DFT results

According to r2SCAN+rVV10, chalcopyrite lithium indium telluride has a volume of 33 Å³/atom. At the r2SCAN+rVV10 level, AsSeI (space group No. 12) shows a volume of 29 Å³/atom. In experiments on AsSeI (P21/c), the volume is 30.09 Å³/atom (diffraction). According to r²SCAN, Ba2RhO4 (space group I4/mmm) (remark: the crystal is unstable) has an energy to give off O2 of 3.31 eV per molecule. According to r2SCAN+rVV10 with independent particles and HSE06's gap, IrPS (space group No. 29) (gap: HSE06, wavelength: 589, thickness: 500) has an electronic permittivity by independent particles of 11.76. According to r2SCAN+rVV10, BaNa2Se2 (space group No. 36) has a density of 4.03 g/cm³, an energy above competing phases of 42 meV/atom and a cohesive energy of 3.65 eV/atom. According to GGA-PBE, Ta2Ba3O8 (space group No. 148) has a calculated band gap of 4.5 eV. At the r2SCAN+U level, FeTiRuO6 (space group Cmmm) shows a largest atomic moment of 3.92 μB and a magnetisation of 0.25 T. At the HSEsol level, cesium lead bromide (space group No. 63) shows a calculated band gap of 4.1 eV. According to r²SCAN, L12 LaPb3 (space group Pm-3m) has a volume of 30 Å³/atom. Experiment gives it a volume of 29.52 Å³/atom (diffraction). At the HSE level, TlAg2PSe4 (space group I-42m) shows a calculated band gap of 1.4 eV. At the r²SCAN level, GaIn2TlTe4 (space group No. 23) shows a net magnetic moment of 0.0 μB/atom. At the r²SCAN level, CoFe3 (space group No. 123) shows a density of 8.21 g/cm³, an energy above competing phases of 5 meV/atom, a cohesive energy of 4.81 eV/atom and a states at Fermi level of 0.31 per eV per atom. According to r2SCAN+rVV10, Ca2Lu3P4 (space group R-3m) has a formation energy of -1.5 eV/atom. At the HSE level, Cu3Cs3P2 (space group No. 166) shows a calculated band gap of 1.9 eV. At the HSE level, TiCa2GeO6 (space group No. 12) shows a calculated band gap of 4.5 eV. According to r2SCAN+U, FeSc2GaO6 (space group P-6m2) has a largest atomic moment of 3.81 μB, a magnetisation of 0.00 T and a lead of parallel spins over the best other order of -224 meV per magnetic atom. According to r²SCAN, Os4MnVTi2 (space group No. 123) has a shear modulus of 139 GPa and a Young's modulus of 355 GPa. At the r2SCAN+U level, MnFeF6 (space group P-3) shows a net magnetic moment of 0.3 μB/atom. At the r2SCAN+U+rVV10 level, V3O6H (space group No. 8) shows a formation energy of -2.3 eV/atom. At the r²SCAN level, Ti3Pt3ZnSb2 (space group P3m1) shows a net magnetic moment of 0.0 μB/atom. At the r2SCAN+rVV10 level, Cs3AgTe2 (space group R-3m) shows a net magnetic moment of 0.0 μB/atom. According to r²SCAN, Rb2KAu6 (space group P4/mmm) has a formation energy of -0.2 eV/atom. At the r²SCAN level, LuTi3B4O12 (space group No. 155) shows a calculated least direct gap of 0.64 eV. According to r²SCAN, Cr5CsTe2Se6 (space group No. 12) has a volume of 24 Å³/atom.